{"formula": "Au5Zn4Ge", "sg": "P4/mmm, No. 123", "xc": "HSE06", "V/N [Å³ per atom]": 16.4}
{"formula": "MgGa2O4", "sg": "Pnma, No. 62", "xc": "PBEsol", "V/N [Å³ per atom]": 9.5}
{"formula": "Ge7Se6Te", "sg": "C2/m", "xc": "PBEsol", "V/N [Å³ per atom]": 22.1}
{"formula": "Rh4Co5", "sg": "I4/mmm, No. 139", "xc": "PBEsol", "V/N [Å³ per atom]": 11.9}
{"formula": "BeSe", "sg": "P-3m1, No. 164", "xc": "LDA", "V/N [Å³ per atom]": 17.5}
{"formula": "Bi2SbS2", "sg": "C2/m, No. 12", "case": "+3% (001) biaxial strain", "xc": "CHGNet 0.3.0 (machine-learned potential)", "remark": "doubtful: it relaxed to a cell whose proportions differ from the given one's by over 8%", "V/N [Å³ per atom]": 29.9}
{"formula": "C8H6I4", "sg": "P-1", "xc": "rVV10", "V/N [Å³ per atom]": 16.5}
{"formula": "VNO2F6", "sg": "Cmmm, No. 65", "case": "0.5 GPa", "xc": "rev-vdW-DF2", "V/N [Å³ per atom]": 12.2}
{"formula": "Nb3VAu2", "sg": "P1, No. 1", "xc": "PBEsol", "V/N [Å³ per atom]": 16.5}
{"formula": "HgTe", "sg": "P63/mmc", "case": "at 0.5 GPa", "xc": "optPBE-vdW", "V/N [Å³ per atom]": 36.6, "experiment": "HgTe (F-43m) at ambient pressure: volume 33.85 Å³/atom (diffraction)"}
{"formula": "PtCoNi2Si8", "sg": "R-3m, No. 166", "case": "6 GPa", "xc": "HSE03", "V/N [Å³ per atom]": 13.1}
{"formula": "Hf3Pb", "sg": "Pm-3n, No. 223", "xc": "SOGGA", "V/N [Å³ per atom]": 21.4}
{"formula": "Pb5SSe4", "sg": "C2/m, No. 12", "case": "+1% (001) biaxial strain", "xc": "PBEsol", "V/N [Å³ per atom]": 28.2}
{"formula": "AlGa3P2As2", "sg": "Cm, No. 8", "case": "2 GPa", "xc": "GFN1-xTB (tight binding)", "V/N [Å³ per atom]": 22.0}
{"formula": "Ga2AlAs3", "sg": "I-4m2", "case": "+2.4% biaxial strain in the (001) plane", "xc": "LDA", "V/N [Å³ per atom]": 22.7}
{"formula": "Sc4AsS4", "sg": "C2/m, No. 12", "xc": "r2SCAN", "V/N [Å³ per atom]": 20.4}
{"formula": "InAl3N2As2", "sg": "Cm, No. 8", "case": "3 GPa", "xc": "PBEsol", "V/N [Å³ per atom]": 16.4}
{"formula": "Ti5Al2C3", "sg": "R-3m, No. 166", "xc": "PBEsol", "V/N [Å³ per atom]": 12.9}
{"formula": "ZnY2SnN4", "sg": "I-42m, No. 121", "xc": "PBEsol", "V/N [Å³ per atom]": 15.5}
{"formula": "BiPbF7", "sg": "P-1, No. 2", "xc": "rVV10", "V/N [Å³ per atom]": 15.9}
{"formula": "Sc2ZrTiCo4", "sg": "P4/mmm, No. 123", "case": "+1.2% (100) biaxial strain", "xc": "r2SCAN", "remark": "doubtful", "V/N [Å³ per atom]": 15.4}
{"formula": "Ca2ReO4", "sg": "I4/mmm, No. 139", "xc": "r2SCAN", "V/N [Å³ per atom]": 12.9}
{"formula": "Li2MoF6", "sg": "P312", "xc": "r2SCAN", "V/N [Å³ per atom]": 10.9, "experiment": "Li2MoF6 (P42/mnm): volume 11.21 Å³/atom (diffraction)"}
{"formula": "Hf3Ta2CrN6", "sg": "P3m1, No. 156", "xc": "MACE-MPA-0 (machine-learned potential)", "V/N [Å³ per atom]": 10.7}